Simulation summary

Task: estimate the PET-OMat-S (machine-learned potential) result for MnRu3 in P4/mmm.
Answer: shear modulus (VRH average) 136.2 GPa, E_Hill 297.2 GPa, elastic stiffness constant C11 345.9 GPa, elastic stiffness constant C12 -32.89 GPa, elastic stiffness constant C13 59.04 GPa and elastic stiffness constant C33 229.7 GPa

Task: estimate the PET-OMat-S (machine-learned potential) result for RuNbO4 in Cmmm.
Answer: lowest q = 0 optical phonon frequency ν_opt (minus sign if imaginary) -87.37 cm^-1

Task: estimate the PBE result for Nb2CN in P4/mmm (+3% uniaxial strain along [100]).
Answer: N(E) within ~0.2 eV of EF 0.463 states/eV per atom, average electron speed at the Fermi level 7.539 10⁵ m/s, strain energy per atom 12.39 meV/atom and uniaxial stress (+ tensile, − compressive) 11.47 GPa

Task: estimate the MACE-MPA-0 (machine-learned potential) result for Sr3Pt2O7 in C2/m (remark: without LO-TO splitting).
Answer: maximum zone-center phonon frequency (no LO-TO splitting) 598 cm^-1

Q: What does PBE0@PBE give for Mg2CdZn3O6 in Pmmm (+1.6% biaxial strain in the (001) plane, other dimensions held)?
A: The calculated lowest direct band-gap energy E_dir is 3.574 eV.

Q: What does r²SCAN+D3(BJ) give for ZrPtSe4 in P2/m?
A: The distance from selenium to the closest atom in its first coordination shell is 2.541 Å and the longest Se–neighbour distance in the first coordination sphere is 2.686 Å.

Task: estimate the PBEsol result for tetragonal SrRuO3 in I4/mcm (-1% biaxial strain in the (001) plane).
Answer: N(E) within ~0.2 eV of EF 0.523 states/eV per atom, spin polarisation near the Fermi level -17.37 %, maximum site-projected spin moment 0.858 μ_B, strain energy per atom 2.450 meV/atom and average in-plane stress (tensile positive) -3.159 GPa
In the lab, unstrained SrRuO3 (Pnma) shows an ordered moment of 1.4 μB (for Ru, neutron powder diffraction).

Task: estimate the MACE-MPA-0 (machine-learned potential) result for KO3Br in R3m (+3% shear strain between [0001] and [11-20]).
Answer: strain energy per atom 0.510 meV/atom and shear stress τ 0.281 GPa

Q: What does LDA give for CsSnI2Br in P4/mmm?
A: The mean atomic volume is 41.6 Å³ per atom.

Task: estimate the PBEsol result for HfZrO4 in P-4m2 (at 9 GPa).
Answer: cell length a 3.527 Å, cell parameter along the c axis 5.059 Å, crystallographic density Dx 8.803 g cm⁻³, average nearest-neighbour interatomic distance 2.059 Å, distance from oxygen to the closest atom in its first coordination shell 2.054 Å and longest O–neighbour distance in the first coordination sphere 2.064 Å

Q: What does LAK give for HfCoNi2Si4 in Pm (+1% uniaxial strain along [100])?
A: The N(E) within ~0.2 eV of EF is 0.401 states/eV per atom.

Task: estimate the PBE+D3(BJ) result for ZrS2 in P-3m1 (at 3 GPa).
Answer: calculated Eg 0.30 eV
When ZrS2 (1T octahedral layered, P-3m1) at ambient pressure is measured, the band gap is 1.68 eV.

Task: estimate the RPBE result for Pb2SnHf3O9 in P-3m1 (remark: doubtful: it includes the strain energy of another functional's geometry).
Answer: formation energy from the elements -2.36 eV per atom

Task: estimate the PBE result for HfWO5 in Pmn2_1 (-1% biaxial strain in the (010) plane).
Answer: calculated lowest direct band-gap energy E_dir 0.868 eV

Q: What does PBE+U give for rutile NiF2 in P42/mnm?
A: The maximum site-projected spin moment is 1.870 μ_B.
In the lab, it shows an ordered moment of 2 μB (rutile, for Ni).

Q: What does rSCAN give for PtPdCo4 in R-3m?
A: The magnetic moment per atom is 1.43 μ_B/atom.

Task: estimate the PBE result for a sheet of SnPt2SSe5 (-0.5% uniaxial strain in its plane, at right angles to a shortest lattice vector) (remark: doubtful).
Answer: IP 5.58 eV

Q: What does PBE+D3(BJ) give for trigonal SbI3?
A: The lowest q = 0 optical phonon frequency ν_opt (minus sign if imaginary) is 36.08 cm^-1, the average electronic part of the relative permittivity is 7.599, the long-wavelength refractive index n∞ averaged over polarisation directions is 2.757 and the linear birefringence (e-ray index minus o-ray index) is -0.337.
As measured, it has an electronic permittivity of 5.3 (in the basal plane), a refractive index of 2.78 (at 589 nm, 298 K) and a size of the birefringence of 0.46 (single crystal, at 700 nm, 295 K, uniaxial negative).

Q: What does LDA give for orthorhombic Ba2SiO4 in Pnma (at 4 GPa)?
A: The calculated lowest direct band-gap energy E_dir is 4.979 eV.

Task: estimate the PET-OMat-S (machine-learned potential) result for Ru3Ir2Co in C2/m (-0.5% biaxial strain in the (100) plane).
Answer: strain energy per atom 1.227 meV/atom and average in-plane stress (tensile positive) -2.969 GPa

Q: What does r2SCAN give for defect chalcopyrite ZnGa2Se4 in I-4 (-2% biaxial strain in the (001) plane)?
A: The hole effective mass (harmonic mean over directions) is 0.323 m_e, the strain energy per atom is 4.493 meV/atom and the average in-plane stress (tensile positive) is -1.426 GPa.

Q: What does PET-MAD-S 1.6 (machine-learned potential) give for TaNbO5 in Pmn2_1 (-1.5% uniaxial strain along [001])?
A: The strain energy per atom is 1.957 meV/atom and the uniaxial stress (+ tensile, − compressive) is -2.997 GPa.

Task: estimate the r2SCAN result for Ni2GeSi in P2_1/m (-2% biaxial strain in the (001) plane).
Answer: N(E) within ~0.4 eV of EF 0.285 states/eV per atom

Q: What does PBE give for Pd2Pb in P6_3/mmc?
A: The mean atomic volume is 19.4 Å³ per atom.

Q: What does PBEsol give for alpha-NaCoO2 (+0.8% uniaxial strain along [1-100])?
A: The mean atomic volume is 9.3 Å³ per atom.

Task: estimate the PBE result for chalcopyrite MgSiN2 in I-42d (-0.75% uniaxial strain along [110]).
Answer: calculated Eg 3.46 eV
Experiment gives unstrained MgSiN2 (wurtzite-type superstructure, orthorhombic, Pna21) a band gap of 5.6 eV (powder, X-ray absorption and emission spectroscopy).

Q: What does PBE give for PtNi3 in C2/m (+1% uniaxial strain along [010])?
A: The longest Ni–neighbour distance in the first coordination sphere is 2.792 Å and the mean ε_trans is -0.361 %.

Q: What does r²SCAN+rVV10 give for TaWMo in P3m1?
A: The mean atomic volume is 16.4 Å³ per atom.

Q: What does revPBE+D3(BJ) give for rock-salt LaAs (+1% uniaxial strain along [111])?
A: The mean atomic volume is 28.5 Å³ per atom.
Experimentally, unstrained LaAs (Fm-3m) has a volume of 29.09 Å³/atom (diffraction).

Task: estimate the GFN1-xTB (tight binding) result for zinc-blende GaN (+2.4% biaxial strain in the (001) plane, other dimensions held).
Answer: strain energy per atom 9.674 meV/atom and average in-plane stress (tensile positive) 4.711 GPa

Q: What does MACE-MPA-0 (machine-learned potential) give for Cu4In3AlO8 in P2/m?
A: The lowest q = 0 optical phonon frequency ν_opt (minus sign if imaginary) is 39.39 cm^-1.

Task: estimate the PBEsol result for PdPt2 in Immm.
Answer: N(E) within ~0.2 eV of EF 1.839 states/eV per atom and average electron speed at the Fermi level 3.264 10⁵ m/s